## Bi2Mn3O9 in P2/m, No. 10
r²SCAN+U results
calculated lowest direct bandgap: 1.12 eV

## Pb2O(SO4) (monobasic lead sulfate) in C2/m, No. 12
HSE06 results
calculated lowest direct bandgap: 4.50 eV

## Ni2FeSbO6 in R3, No. 146
r²SCAN+U results
calculated lowest direct bandgap: 2.38 eV

## La2ZnTiO6 (lanthanum zinc titanate) in I4/m, No. 87
HSE06 results
calculated lowest direct bandgap: 4.89 eV
experiment: La2ZnTiO6 (P21/c): band gap 3.9 eV (powder, diffuse reflectance)

## NaAgP2S6 in C2, No. 5
HSE06 results
calculated lowest direct bandgap: 3.39 eV
D_calc: 2.47 g/cm³
energy relative to competing phases: 25 meV/atom

## Cs2SrSnI6 in Fm-3m, No. 225
r²SCAN+rVV10 results
calculated lowest direct bandgap: 2.91 eV

## RbAu2PS4 in I222, No. 23
HSE06 results
calculated lowest direct bandgap: 2.45 eV

## Li2CuN in P6/mmm, No. 191
HSE06 results
calculated lowest direct bandgap: 1.10 eV

## CuAl2Cl7 in C2, No. 5
HSE06 results
calculated lowest direct bandgap: 4.75 eV

## LiCaP in Pnma, No. 62
r²SCANh results
calculated lowest direct bandgap: 2.44 eV
D_calc: 1.85 g/cm³
energy relative to competing phases: 93 meV/atom

## PmSI in Pmmn
HSE06 results
remark: 4f levels left out
calculated lowest direct bandgap: 3.50 eV

## NaBa2AsTe in P4/nmm, No. 129
HSE06 results
calculated lowest direct bandgap: 1.02 eV

## Mg2MnPBr3 in P-3m1
r²SCAN+rVV10 results
calculated lowest direct bandgap: 1.02 eV

## CoMnPN3 in Cc, No. 9
HSE06 results
calculated lowest direct bandgap: 2.65 eV

## LuSc(BO3)2 in P-31c, No. 163
PBE results
calculated lowest direct bandgap: 4.49 eV

## TlSe (thallium monoselenide) in I4/mcm, No. 140
HSE06+D3 results
calculated lowest direct bandgap: 0.91 eV
calculated band gap including spin-orbit coupling: 0.28 eV
D_calc: 8.74 g/cm³
energy relative to competing phases: -40 meV/atom
experiment: smallest direct gap 1.05 eV (along c, polarised optical measurement), band gap 0.74 eV (298 K), density 8.2 g/cm³ (tetragonal)

## Cu3Mg4HfO12 in Im-3, No. 204
r²SCAN results
calculated lowest direct bandgap: 0.17 eV

## Sr2Ge3O8 in P-1, No. 2
HSE06 results
calculated lowest direct bandgap: 5.20 eV
D_calc: 5.14 g/cm³
energy relative to competing phases: 33 meV/atom

## CsV3Te3 in P-1, No. 2
r²SCAN+rVV10 results
calculated lowest direct bandgap: 0.24 eV

## PdAu2O4 in I4_1/a, No. 88
HSE06 results
calculated lowest direct bandgap: 1.86 eV

## Ra2SrBi2 in P-3m1, No. 164
HSE06 results
calculated lowest direct bandgap: 0.35 eV

## H3B7O9 in R3, No. 146
PBE results
calculated lowest direct bandgap: 5.70 eV

## ZnWO4 (zinc tungstate) in F-43m, No. 216
HSE06 results
calculated lowest direct bandgap: 6.67 eV

## NaLi2AlF6 in P4_2/n, No. 86
HSE06 results
calculated lowest direct bandgap: 10.62 eV

## LiZnSb in F-43m
HSE06 results
calculated lowest direct bandgap: 1.65 eV
calculated band gap including spin-orbit coupling: 1.14 eV

## Ba2TbNbO6 in I4/m, No. 87
PBE results
remark: 4f levels left out
calculated lowest direct bandgap: 3.13 eV

## Zr2Te3I4 in Cm, No. 8
HSE06 results
calculated lowest direct bandgap: 1.95 eV

## LiSiON in Pmn2_1, No. 31
HSE06 results
calculated lowest direct bandgap: 6.90 eV

## KLi2PS4 in I-42m
HSE06 results
calculated lowest direct bandgap: 3.58 eV
D_calc: 2.04 g/cm³
energy relative to competing phases: -5 meV/atom

## Rb6SnI10 in P-31c, No. 163
HSE06 results
calculated lowest direct bandgap: 1.46 eV

## BiSbTe3 in R3m, No. 160
HSE06 results
calculated lowest direct bandgap: 0.65 eV

## Y3Au3Bi4 in I-43d, No. 220
HSE06 results
calculated lowest direct bandgap: 0.88 eV